DFT results

Within DFT-PBE, rhombohedral Li₂Cd₂NAs (R3m) (P = 5 GPa) is found to have a volume of 16 Å³/atom. tetragonal TiCo₂Ni (P4/mmm) (-1.6% (100) biaxial strain) was studied in DFT-PBEsol, where its volume equals 11 Å³/atom. Within PET-OMat-S+D3(BJ) (machine-learned potential), Ga3AsSb2 (I-4m2) (+3% biaxial strain in the (001) plane) is found to have a volume of 28 Å³/atom. When Cu3SbS4 (I-42m) is measured, the volume is 19.55 Å³/atom (diffraction). Within DFT (r2SCAN), famatinite Cu₃SbS₄ (I4̄2m) is found to have a volume of 19 Å³/atom. As measured, unstrained BN (F-43m) has a volume of 5.91 Å³/atom (diffraction). w-BN (P63mc) (-2.4% uniaxial strain along [11-20]) was studied in PET-OMAD-S (machine-learned potential), where its volume equals 6 Å³/atom. Within DFT (r2SCAN), tetragonal Hf₂Ge₂TeO (P4mm) is found to have a volume of 18 Å³/atom. Within DFT (r2SCAN), orthorhombic InGaPAs (Pmm2) (+1% (100) biaxial strain) is found to have a volume of 25 Å³/atom. trigonal In₃NPAs (P3m1) was studied in DFT-PBEsol, where its volume equals 23 Å³/atom. Experiment gives MnZn (Pm-3m) a volume of 14.47 Å³/atom (diffraction). Within DFT (r2SCAN), MnZn (Pm-3m) (remark: doubtful) is found to have a volume of 14 Å³/atom. Experiment gives CsI (Pm-3m) a volume of 47.62 Å³/atom (diffraction). CsCl-type caesium iodide (Pm3̄m) was studied in PET-MAD-S 1.6 (machine-learned potential), where its volume equals 49 Å³/atom. PtNiSi2 (Pmn21) (-1.6% biaxial strain in the (100) plane) was studied in DFT-PBE, where its volume equals 14 Å³/atom. Within vdW-DF, rhombohedral AuScSbCl (R3m) (P = 1.5 GPa) is found to have a volume of 26 Å³/atom. C16 Zr₂Rh (-0.75% (001) biaxial strain) was studied in PET-OMat-S (machine-learned potential), where its volume equals 20 Å³/atom. tetragonal CsKCdSe₂ (P4̄m2) was studied in DFT-PBEsol, where its volume equals 34 Å³/atom. Within DFT (r2SCAN), CdZnO2 (P-4m2) (+1% biaxial strain in the (100) plane) is found to have a volume of 14 Å³/atom. When MgO (Fm-3m) is measured, the volume is 9.33 Å³/atom (298 K, diffraction). Within rigid-ion Morse (force field), sodalite-type magnesium monoxide is found to have a volume of 15 Å³/atom. rhombohedral ordered Ga₀.₅Al₀.₅P (R3m) (-2.25% (112̄0) biaxial strain) was studied in PET-MAD-S 1.6 (machine-learned potential), where its volume equals 20 Å³/atom. Experiment gives Mo (Im-3m) at ambient pressure a volume of 15.57 Å³/atom (diffraction). Within PET-MAD-S 1.6 (machine-learned potential), body-centered cubic molybdenum (P = 5 GPa) is found to have a volume of 15 Å³/atom. monoclinic ordered Mg₀.₅Zn₀.₅O (Pm) was studied in MACE-MPA-0 (machine-learned potential), where its volume equals 12 Å³/atom. Experiment gives TiN (Fm-3m) a volume of 9.49 Å³/atom (diffraction). osbornite (titanium(III) nitride) was studied in DFT-PBE, where its volume equals 10 Å³/atom. Pb2ZrHfO6 (Pmm2) was studied in MACE-MPA-0 (machine-learned potential), where its volume equals 15 Å³/atom. trigonal InAl₃N₃As (P3m1) (+3% (0001) biaxial strain) was studied in PET-MAD-S 1.6 (machine-learned potential), where its volume equals 15 Å³/atom. Within DFT-PBE, RuNi6Al (P4/mmm) (-0.8% uniaxial strain along [110]) is found to have a volume of 12 Å³/atom. orthorhombic Pb₂SbTaO₆ (Amm2) was studied in AM05, where its volume equals 16 Å³/atom. tetragonal Sr₂ZrTiO₆ (I4/m) was studied in DFT-PBE, where its volume equals 13 Å³/atom. orthorhombic aluminum orthoniobate (Imm2) was studied in PET-MAD-S 1.6 (machine-learned potential), where its volume equals 17 Å³/atom. Experimentally, ScAlO3 (Pnma) has a volume of 9.30 Å³/atom (283 K, diffraction). rhombohedral scandium orthoaluminate (R3c) was studied in DFT (LDA), where its volume equals 9 Å³/atom. orthorhombic SnSi₂O₆ (C222) was studied in DFT-PBE, where its volume equals 16 Å³/atom. Experimentally, unstrained MoN (P63mc) has a volume of 10.01 Å³/atom (diffraction). delta3-molybdenum mononitride (+0.5% (0001) biaxial strain) was studied in DFT-PBE, where its volume equals 10 Å³/atom. Within GFN1-xTB (tight binding), monoclinic NbTi₃O₈ (P2/m) is found to have a volume of 9 Å³/atom. In the lab, ScAs (Fm-3m) shows a volume of 20.39 Å³/atom (diffraction). rock-salt ScAs (Fm-3m) was studied in DFT-PBE, where its volume equals 21 Å³/atom. trigonal Ga₂AlAs₃ (P3m1) (-2.4% (101̄0) biaxial strain) was studied in PET-OMAD-S (machine-learned potential), where its volume equals 22 Å³/atom.